Calculated properties

Compound, Space group, System, Method, Remark, Result, observed
Mg8FeIn7F40, "C2, #5", -, r²SCAN, -, bulk modulus B 90 GPa, -
arsenolite (As4O6), Fd-3m, -, r²SCAN, -, formation energy -1.3 eV/atom, "formation enthalpy = -1.3618 eV/atom (cubic, 298 K)"
MgHg4Te5, I-4, -, HSE, -, calculated bandgap 0.6 eV, -
In32CP31, "P-43m, #215", -, r²SCAN+rVV10, -, ρ 4.80 g/cm^3; energy relative to the most stable decomposition products 43 meV atom⁻¹; energy of cohesion 3.46 eV/atom; electronic density of states at the Fermi level N(E_F) 0.13 per eV per atom, -
CeCuPN, "P4/nmm, #129", -, r²SCAN, -, magnetic moment 0.0 Bohr magnetons per atom, -
SrV4O9, "P4/n, #85", -, r²SCAN+U, -, modulus of elasticity in shear 40 GPa; Young's modulus E 96 GPa, -
CuC6O2NH4, "P21/c, #14", -, r²SCAN+rVV10, -, bulk modulus B 19 GPa, -
Cd3BeSe4, P-43m, -, HSE, -, calculated smallest valence-to-conduction band separation at the same k-point 2.07 eV; calculated E_g (with SOC) 1.94 eV, -
Al2SnO5, "Cmcm, #63", barium at the tin position (Ba_{Sn}), "the study of a defect (r²SCAN, against HSE06's band edges, with one trapped carrier's self-interaction removed)", -, "formation energy of the defect with the Fermi level at mid-gap, under growth conditions that favour it 6.14 eV", -
delafossite copper scandium oxide, "R-3m, #166", -, HSE, -, formation energy -2.5 eV/atom, -
Sc3AlN, "Pm-3m, #221", (110) slab, r²SCAN+rVV10, -, surface energy 2.1 J m⁻², -
BaSrLuBiO6, "Pc, #7", -, r²SCAN, -, ρ 7.79 g/cm^3; energy relative to the most stable decomposition products 12 meV atom⁻¹; energy of cohesion 5.41 eV/atom, -
Hg2SnSiP4, "I-4, #82", -, r²SCAN, -, minimum anti-site pair energy 0.27 eV, -
TbMg4O(BO3)3, "Cm, #8", -, PBE0, 4f levels left out, calculated smallest valence-to-conduction band separation at the same k-point 6.59 eV, -
orthorhombic zinc tin nitride, "Pna21, #33", -, "derived from HSE06, and from the study of doping limits (r²SCAN, against HSE06's band edges)", -, energy difference between the n-type and p-type doping limits 1.49 eV, -
Ba2YAlTe5, "Cmc21, #36", -, "HSE06 with spin-orbit coupling where it matters, at 300 K", -, "m*_DOS,h (HSE06) 0.52 m_0", -
magnesium niobate (MgNb2O6), "C2/m, #12", -, r²SCAN, -, average volume per atom 12 Å³ per atom, MgNb2O6 (Pbcn): volume = 11.31 Å³/atom (diffraction)
Sb2AsS2, C2/m, -, r²SCAN+rVV10, -, minimum anti-site pair energy 0.29 eV, -
Zn16Nb7AsN24, "Pm, #6", -, r²SCANh, -, calculated E_g (with SOC) 3.12 eV; ρ 5.89 g/cm^3; energy relative to the most stable decomposition products 3 meV atom⁻¹, -
SrW2O6, "Pnma, #62", -, HSE, -, formation energy -2.3 eV/atom, -
MnGe2Se4, "C2/m, #12", (100) slab, r²SCAN+rVV10, -, IP 5.0 eV, -
Th3Au4Si4, "Immm, #71", -, r²SCAN, -, mean energy for a set of vacant lattice sites 1.22 eV, -
LaGeSb, Cmcm, (111) surface, r²SCAN, -, surface energy 0.8 J m⁻², -
CaB2C4, "Amm2, #38", -, r²SCAN+rVV10, -, ρ 2.31 g/cm^3; energy relative to the most stable decomposition products -2 meV atom⁻¹; energy of cohesion 6.84 eV/atom, -
Rb3Y(BO3)2, "Pnnm, #58", -, r²SCAN, -, modulus of elasticity in shear 33 GPa; Young's modulus E 87 GPa, -
SnGe7Te8, "R3m, #160", sodium at the germanium position (Na_{Ge}), "the study of a defect (r²SCAN+rVV10, against HSE06's band edges)", -, "formation energy of the defect with the Fermi level at mid-gap, under growth conditions that favour it -0.34 eV", -
spinel cadmium gallate, -, (100) slab, "G0W0@r²SCAN, with the vacuum from r²SCAN", -, "EA (G0W0, most stable surface) 4.39 eV; G0W0 ionization potential of the most stable surface 8.20 eV", -
Ta4FeCu, "P4/mcc, #124", (101) slab, r²SCAN, -, vacuum work function 4.2 eV, -
Zr4Cu3, "I4/mmm, #139", (107) slab, r²SCAN, -, surface energy 1.7 J m⁻², -
Mg2MnPd6, "P42/mnm, #136", (301) slab, r²SCAN, -, vacuum work function 4.5 eV, -
K2HfSe3, "Cmc21, #36", -, HSE, -, calculated bandgap 2.4 eV, -
perovskite gadolinium nickelate, "Pnma, #62", face: (1 0 1), "a learned potential, on slabs that it relaxed and DFT didn't", -, "weighted surface energy ⟨γ⟩ from the Wulff construction (slabs optimised with an ML potential, not with DFT) 1.70 J m⁻²; area fraction of the dominant facet family in the Wulff shape (MLIP-relaxed slabs, no DFT relaxation) 54 %; flatness of the Wulff polyhedron based on surface slabs relaxed only with a machine-learned force field 1.03; elongation of the Wulff polyhedron based on surface slabs relaxed by a machine-learned force field instead of DFT 1.03; equilibrium morphology sphericity (slabs optimised by ML potential, not by DFT) 0.94; {101} contribution to the surface area of the equilibrium crystal shape (ECS), from slabs optimized with an ML potential rather than DFT 0.00 %", -